Computed values

At the r²SCAN level, YNiIn$_2$ intermetallic [#63] shows a flat-surface solar absorptance of 45 %, a −ε′/ε″ (633 nm) of 0.02, a power reflection coefficient at 633 nm of 53 %, a light transmittance τ$_v$ of a layer of thickness 10 nm under daylight illumination of 27 %, a polarization contrast in reflectance at 633 nm of 12 points and a mean interband contribution to Im ε between 800 and 2500 nm of 27.8.
According to r2SCAN+rVV10, Ge$_2$K$_2$O$_3$ [#166] has a formation energy from the elements of -1.64 eV atom⁻¹.
According to r²SCAN, KBaP (potassium barium phosphide) [#189] has a formation energy from the elements of -0.83 eV atom⁻¹.
At the r2SCAN+rVV10 level, P$_2$S$_2$Se [#5] shows a net magnetic moment μ of 0.00 μ_B/atom.
According to HSE06, Na$_3$LuTiO$_5$ (sodium lutetium titanium oxide) [#5] (remark: without LO-TO splitting) has an ω$_{max}$(Γ) of 665 cm-1.
According to r²SCAN, BaO$_6$Si$_2$Zn [#47] has a volume per atom of 9.8 Å3/atom.
According to r²SCAN, LiCuHfS$_3$ (lithium copper hafnium sulfide) [#36] has a formation energy from the elements of -1.37 eV atom⁻¹.
According to r²SCAN, Br$_2$GaH$_4$N [#1] has a formation energy from the elements of -0.56 eV atom⁻¹.
According to r²SCAN, PmInSe$_2$ (promethium indium selenide) [#166] has a theoretical density of 5.78 g/cm3 and a decomposition energy (negative if stable) of 54 meV atom⁻¹.
At the GGA-PBE level, Ce$_2$GeSi$_3$ [#187] shows a volume per atom of 20.4 Å3/atom.
At the r2SCAN+rVV10, for the best-conducting or the mean polarisation level, Nb2Te3 [C2/m] shows a lowest plasmon energy ħω_p (highest-conductivity or averaged polarization) of 19.85 eV.
According to r2SCAN+rVV10, B$_2$F$_7$Na [#15] has a net magnetic moment μ of 0.00 μ_B/atom.
According to r²SCAN, RbWO$_3$ (rubidium tungsten oxide) [#221] has a net magnetic moment μ of 0.00 μ_B/atom.
At the B3LYP level, CuCl (copper chloride) [#225] shows a volume per atom of 18.2 Å3/atom. In the lab, CuCl (P63mc) shows a volume of 21.25 Å³/atom (diffraction).
At the r²SCAN level, α-AlLiO$_2$ [#166] (remark: without LO-TO splitting) shows an ω$_{max}$(Γ) of 731 cm-1.
According to HSE06, NaCa$_2$ScO$_4$ (sodium calcium scandium oxide) [#8] has a calculated minimum vertical gap between the valence and conduction bands of 5.42 eV.